| Compound | Space group | System | Functional | Remark | Result | experiment |
|---|---|---|---|---|---|---|
| orthorhombic SrCaAuCu | Amm2 | - | DFT (PBEsol) | - | ν_VRH 0.299; aggregate compressional wave velocity VP 3.282 km/s; transverse sound velocity vt of the polycrystalline aggregate 1.758 km/s; Debye temperature from elastic wave velocities 197.9 K | - |
| tetragonal BeScAlSe₄ | I4̄ | - | BEEF-vdW | without LO-TO splitting | ω_max(Γ) 443 cm⁻¹ | - |
| cubic ScAlIn | F4̄3m | - | DFT (PBEsol) | - | Debye temperature from elastic wave velocities 331.9 K | - |
| KLuRuH6 | F-43m | - | r2SCAN meta-GGA | without LO-TO splitting | ω_max(Γ) 1839 cm⁻¹ | - |
| hexagonal Mn3Sn | P63/mmc | - | PBEsol+SOC | - | DOS near EF (about ±0.2 eV) 0.849 states/eV per atom; maximum local spin moment 3.204 μB; largest absolute orbital contribution to an atom's magnetic moment 0.010 μB | ordered moment 2.54 μB (single crystal, for Mn, single-crystal neutron diffraction at 300 K) |
| rhombohedral In₄Al₄SbAs₇ | R3m | - | HSE06 hybrid DFT | - | calculated lowest direct bandgap 0.256 eV | - |
| tetragonal PNO | P4̄ | - | DFT (PBEsol) | - | lowest q = 0 optical phonon frequency ν_opt (minus sign if imaginary) 79.80 cm⁻¹; average lattice thermal conductivity at 300 K 32.15 W/(m K); lattice thermal conductivity perpendicular to the c axis at 300 K 35.75 W/(m K); lattice thermal conductivity parallel to c (300 K) 24.96 W/(m K); directionally averaged lattice thermal conductivity at 300 K without isotope scattering 32.18 W/(m K) | - |
| trigonal BaAg₂Se₂ | P3̄m1 | on the lattice of SrAg2Se2 | r2SCAN meta-GGA | without LO-TO splitting | ω_max(Γ) 177 cm⁻¹ | - |
| tetragonal SrNi₂As₂ | I4/mmm | +3% biaxial strain in the (100) plane | WC | - | calculated bandgap energy 0.00 eV | unstrained SrNi2As2 (I4/mmm): band gap 0 eV (a metal, no gap) |
| tetragonal Cu₄Bi | I4/m | - | DFT (PBEsol) | without LO-TO splitting | ω_max(Γ) 187 cm⁻¹ | - |
| orthorhombic Ni₅ZnAl₂ | Cmmm | - | DFT (PBEsol) | - | bulk modulus B 188 GPa | - |
| tetragonal WPtNi₂ | I4̄m2 | - | SG4 | - | ρ0λ within the basal plane 9.134 10⁻¹⁶ Ω m²; bulk resistivity × MFP, c direction 29.73 10⁻¹⁶ Ω m² | - |